PBEsol+SOC predicts that tetragonal ZrCr2Pd9 [P4/mmm] has a net moment of 0.47 μB/atom.
HISS+SOC predicts that tetragonal Ba2Pt3CuSn4 [P-4m2] (uniaxial [001] strain of +4.5%) has a density of states within about 0.2 eV of the Fermi level of 0.413 states/eV per atom.
HSE06 gives Sn3SeTe2 [Pmmn] (on the lattice of Ge3SeTe2) a computed band gap of 0.00 eV.
HLE17 predicts that orthorhombic H5NCl2 [Imm2] (sheared by +1.8% between the [010] and [001] axes) (remark: doubtful) has a hole mass (harmonic mean over directions) of 5.334 m_e.
r2SCAN predicts that hexagonal Hf6CoGa2 [P-62m] (at 4 GPa) has a computed band gap of 0.00 eV.
PBEsol predicts that BaVNiP2 [I-4m2] (+1% biaxial strain in the (001) plane) has a volume of 18.8 Å³/atom.
PBEsol gives rhombohedral LaCrO3 [R-3c] (+3% biaxial strain parallel to (10-10), zero out-of-plane strain) a mean distance to the nearest neighbour of 2.080 Å, a shortest distance from La to its first shell of neighbours of 2.426 Å and a longest distance from La to its first shell of neighbours of 2.993 Å.
In the lab, Nb4GaS8 (cubic lacunar spinel, F-43m) at ambient pressure shows a band gap of 0.13 eV (single crystal, 300 K, infrared reflectivity). GFN1-xTB (tight binding) gives lacunar spinel Nb4GaS8 (at 8 GPa) a computed band gap of 0.00 eV.